First-principles data

* beta-zirconium monosilicide in Cmcm, #63: hybrid DFT (HSE06) atomic volume 17.4 A^3/atom; vs experiment: volume 17.49 Å³/atom (diffraction)